Simulation summary

orthorhombic Ni2CuSn (Pmmm) by MACE-MPA-0 (machine-learned potential) => volume 13.3 Å³/atom; vs expt.: Ni2CuSn (Fm-3m): volume = 13.05 Å³/atom (diffraction)
orthorhombic HfTl2Ga (Fmmm) by DFT-PBEsol => volume 21.1 Å³/atom
PdNi3B2 (Fmm2) by DFT-PBEsol => volume 9.3 Å³/atom
trigonal MgCd2STe2 (P3m1) by r2SCAN+D4 => volume 30.9 Å³/atom
orthorhombic SrIrIn4 (Pmma) by DFT-r2SCAN => volume 24.3 Å³/atom
tetragonal LiCu4Zn4 (I4/mmm) by HSE03 => volume 13.2 Å³/atom
monoclinic MoCu5 (P2/m) by DFT-PBEsol => volume 12.2 Å³/atom
Mo4Cr3WMn4Al4 (P-43m) by SevenNet-0 (machine-learned potential) => volume 13.6 Å³/atom
La8Bi2AsP3Te2 (C2/m) by PET-OMAD-S (machine-learned potential) => volume 30.7 Å³/atom
monoclinic Na2Li3SbO5 (Cm) by DFT-PBEsol => volume 11.2 Å³/atom
monoclinic TaPd5 (P2/m) by BEEF-vdW => volume 15.9 Å³/atom
orthorhombic Zr5Ti3Au2Ag2 (Imm2) by DFT-r2SCAN => volume 19.7 Å³/atom
tetragonal Sc2RuNi (P4/mmm) by PET-OMat-S (machine-learned potential) => volume 16.2 Å³/atom
monoclinic BeHg5Te6 (Cm) by DFT-PBEsol => volume 32.0 Å³/atom
monoclinic Ti2SiGe3 (C2) by DFT-r2SCAN => volume 15.4 Å³/atom
rhombohedral Y4PdZn2Al (R-3m) by DFT-r2SCAN => volume 22.5 Å³/atom
cubic Ca2MgMoO6 (Fm-3m) by DFT-PBEsol => volume 11.7 Å³/atom
orthorhombic MnNi3Te2Se2 (Cmm2) by DFT-PBEsol => volume 19.9 Å³/atom
orthorhombic Cs4HF2Br (Pmmm) by DFT (LDA) => volume 30.2 Å³/atom
hexagonal SrPtZn (P63/mmc) by DFT-r2SCAN => volume 23.6 Å³/atom
Y2CuAgSe4 (Pm) by DFT-PBEsol => volume 23.6 Å³/atom
tetragonal BaSe2S (P-421m) by DFT-HSE06 => volume 28.0 Å³/atom
tetragonal CaRh2Al2 (P4/mbm) by PET-MAD-S 1.6 (machine-learned potential) => volume 16.1 Å³/atom
orthorhombic RuRh3Al8 (Immm) by DFT-r2SCAN => volume 13.9 Å³/atom
tetragonal WPt3Cu2 (P4/mmm) by DFT-PBEsol => volume 13.9 Å³/atom
orthorhombic Pb2SnS3 (Imm2) by PET-OMat-S (machine-learned potential) => volume 26.6 Å³/atom
rhombohedral LaY2AlO6 (R3) by SevenNet-l3i5+D3(BJ) (machine-learned potential) => volume 12.8 Å³/atom
Cu4Rh2Ti5Al (I4mm) by DFT-r2SCAN => volume 14.3 Å³/atom
tetragonal TaPd2Cu (P4/mmm) by MACE-MPA-0 (machine-learned potential) => volume 15.2 Å³/atom
monoclinic Li6Ac2AsP3 (Cm) by DFT-HSE06 => volume 19.2 Å³/atom
orthorhombic Ba2NiO4 (Fmmm) by DFT-PBEsol => volume 14.1 Å³/atom
tetragonal FrNaTe (P4/nmm) by PET-MAD-S 1.6 (machine-learned potential) => volume 41.5 Å³/atom